Calculated properties

Compound, Space group, System, measured, Theory, Remark, Result
CuAg2Pd, No. 139, -, -, LDA, doubtful, average Fermi velocity 10.02 10⁵ m/s
TaTi3C2N2, No. 139, -, -, r2SCAN, -, average volume per atom 10.1 Å³/atom
Ni3S, No. 63, under biaxial strain of +4.5% in the (001) plane, -, r2SCAN+rVV10, -, average volume per atom 11.5 Å³/atom
K2NaH3F6, No. 12, -, -, PBEsol, -, average electron effective mass 0.63 mₑ
NbIr, P4/mmm, "+1.6% biaxial strain in the (110) plane, other dimensions held", -, r2SCAN, -, mean NN distance 2.821 Å; minimum distance from Nb to its nearest neighbors 2.821 Å; first-shell Nb bond distance (max.) 2.884 Å
ordered TaSi1.5Ge2.5, No. 160, -, -, LDA, -, density of states within about 0.2 eV of the Fermi energy 0.560 states/eV per atom
LiPS, No. 11, -, -, r2SCAN, doubtful: the gap is so narrow that the bands may be crossed or inverted, calculated lowest direct bandgap 0.088 eV
Ti2Mo2C3, No. 12, under biaxial strain of +0.75% in the (001) plane, -, PBEsol+DMFT, -, calculated Eg 0.00 eV
Cd2Mg2SeTe3, No. 160, -, -, r2SCAN, -, lowest Γ-point phonon frequency excluding acoustic modes (imaginary reported as negative) 25.46 cm-1
MgZn2Se3, No. 119, under biaxial strain of -3% in the (001) plane, -, HSE06, -, calculated Eg 2.77 eV
MoPAs, No. 36, under biaxial strain of -0.75% in the (001) plane, -, HSE06, -, average volume per atom 15.3 Å³/atom
silicon dioxide, No. 72, "uniaxial [100] strain of -3.6%, laterally clamped", unstrained SiO2 (P42/mnm): highest zone-centre phonon = 966.2 cm⁻¹ (Raman), r2SCAN, without LO-TO splitting, highest optical phonon frequency at Γ 1235 cm-1
In4N2PSb, No. 8, -, -, N12, doubtful: it includes the strain energy of another functional's geometry, formation enthalpy 0.33 eV per atom
ordered In0.25Ga0.75Sb, No. 8, -, -, PBEsol, -, lowest Γ-point phonon frequency excluding acoustic modes (imaginary reported as negative) 35.65 cm-1
ScVB4, No. 71, same cell size and shape as ScTaB4, -, r2SCAN, -, density of states within about 0.2 eV of the Fermi energy 0.215 states/eV per atom; ħω_p (directional average) 3.064 eV; direction-averaged ρλ 23.64 10⁻¹⁶ Ω m²
Cd2Zn3Se3TeS, No. 8, -, -, r2SCAN, doubtful, directional harmonic mean hole mass ⟨1/mh*⟩⁻¹ 0.556 mₑ